Calculated properties

Compound, Symmetry, Case, Method, Remark, Result, experimental value
delta-Pd2Al3, P-3m1, "neutral Pd vacancy, 30-atom cell", GGA-PBE, -, density of states within about 0.4 eV of the Fermi level 0.279 states/eV per atom, -
Ir1 Si1, P213, "(001) surface, 9.5 Å thin film", DFT-LDA, doubtful: it includes the strain energy of another functional's geometry, surface energy 1.91 J/m2, -
Ag4 Bi1 In7, Amm2, -, GGA-PBE, -, energy of formation -0.02 eV/atom, -
rutile-type SiO2, -, "(001) surface, 8.1 Å thin film", r2SCAN+D3(BJ)-ATM, -, ionization energy 7.10 eV, SiO2 (amorphous): ionisation energy = 9.4 eV
As1 Pt1 Sr1, P63/mmc, "substitutional Ca on the Sr site (CaSr), 25% Ca doping", r²SCAN, -, lattice constant a 4.251 Å; lattice constant c 8.872 Å; mean distance from the doped site to its 12 nearest neighbours 3.216 Å; change in volume per atom -2.407 %, -
rock-salt SnSe, Fm-3m, -, r²SCAN, -, volume 27.2 Å³/atom, volume = 27.27 Å³/atom (diffraction)
B2 CsCl, -, "neutral interstitial Cl (Cl_i), in the chlorine-rich limit, using a cell of 32 atoms", GGA-PBEsol, -, defect formation energy 1.15 eV, -
ordered In0.5Al0.5P, P3m1, "(11-20) surface, 8.0 Å thin film", rSCAN, doubtful: it includes the strain energy of another functional's geometry, surface energy 0.72 J/m2, -
C54 TiSi2, -, "(100) surface, 3.6 Å thin film", GGA-PBEsol, -, work function 3.98 eV, TiSi2 (Fddd): work function = 3.95 eV
Cu7 In1 O4, P2/m, "neutral vacant Cu site (VCu) (site 4 of 4), 24-atom host supercell, chemical potentials taken from the elemental phases", MACE-MPA-0 (machine-learned potential), -, defect formation energy -0.14 eV, -
rutile-type MgH2, -, "(001) surface, 18.0 Å thin film", PET-OMat-S (machine-learned potential), -, surface energy 0.68 J/m2, -
ordered Mg0.5Zn0.5O, P3m1, "substitutional N on the O site (NO) (next to 1 Mg and 3 Zn), biaxial ε∥ = +2.4% on (0001), 5.56% N", WC, -, net spin moment of the cell 1 μB; largest spin moment on one atom 0.661 μB, -
ordered Hf0.75Ti0.25S2, P2/m, -, DFT-LDA, doubtful: it includes the strain energy of another functional's geometry, energy of formation -1.74 eV/atom, -
SrMg2Ag, P4/mmm, -, GGA-PBEsol, -, volume 25.4 Å³/atom, -
Ru2 Ti1 W1, P4/mmm, "(110) surface, 8.4 Å thin film", GGA-PBEsol, -, mean distance to the nearest neighbour 2.582 Å; distance between the film's outermost nuclei 6.673 Å; shortest distance between two atoms 2.542 Å, -
Hg1 Y1, Pm-3m, -, DFT-LDA, doubtful, density of states within about 0.4 eV of the Fermi level 0.955 states/eV per atom, -
Cd1 Hg1 S5 Zn3, R3m, "(11-20) surface, 7.8 Å thin film", GGA-PBEsol, -, ionization energy 5.96 eV, -
C1 Nb1 Ta1, P3m1, "(11-20) surface, 4.7 Å thin film", optB88-vdW, -, work function 3.79 eV, -
ScGaAlN3, Imm2, "(010) surface, 8.8 Å film", GGA-PBE, -, electron affinity 2.58 eV, -
Ga4Al3Sb7, R3m, "neutral Sb-on-Ga antisite (site 4 of 4), 42-atom cell", r²SCAN, -, mean outward shift of the defect site's first shell of neighbours 0.270 Å; largest shift of a host atom 0.291 Å, -
HfSiO4, I41/amd, -, r²SCAN, -, energy of formation -3.46 eV/atom, "formation enthalpy = -2050.6 kJ/mol (hafnon (zircon structure), 298 K, drop solution calorimetry)"
Cu3 Ga1, P63/mmc, "(0001) surface, 4.3 Å thin film", PW91, -, work function 4.52 eV, -
L10 PtMn, -, -, GGA-PBEsol, not the ground state, volume 14.5 Å³/atom, volume = 14.66 Å³/atom (diffraction)
Hf1 S1 Se1, -, "neutral antisite Se on the S sublattice (SeS) in a sheet, periodic cell with 36 atoms", AM05, -, electron affinity 5.12 eV, -
Al2 Ga1 In1 O6, R3, -, GGA-PBE, doubtful: it includes the strain energy of another functional's geometry, energy of formation -2.23 eV/atom, -
Br1 Cl1 Fe1 I2 Mg1, -, sheet, r²SCAN, doubtful, ionization energy 5.50 eV, -
Al1 Li1 O6 Sn2, R3, "neutral antisite Li on the Sn sublattice (LiSn) (site 1 of 2), 40-atom host supercell, chemical potentials taken from the elemental phases", r²SCAN, doubtful: it includes the strain energy of another functional's geometry, defect formation energy 6.59 eV, -
cubic ZrOS, -, "(001) surface, 5.7 Å thin film", GGA-PBE, -, electron affinity 3.21 eV, -
Ag2AlGaTe4, I-4, "neutral Al interstitial, 32-atom cell, from the pure elements", WC, doubtful: it includes the strain energy of another functional's geometry, defect formation energy 0.75 eV, -
Ge2 Sb1 Sc1 Te5, P3m1, "substitutional Li on the Ge site (LiGe) (site 1 of 2), 25% Li doping", rVV10, -, calculated widest gap near the Fermi level 0.330 eV; calculated gap between filled and empty levels 0.000 eV, -
ordered Ta0.6Nb0.4C, Immm, "(010) surface, 6.7 Å thin film", PET-OMat-S (machine-learned potential), -, surface energy 1.20 J/m2, -
Hf1 N3 Ti1 Zr1, Imm2, "(010) surface, 8.9 Å thin film", PET-MAD-S 1.6 (machine-learned potential), -, surface energy 1.36 J/m2, -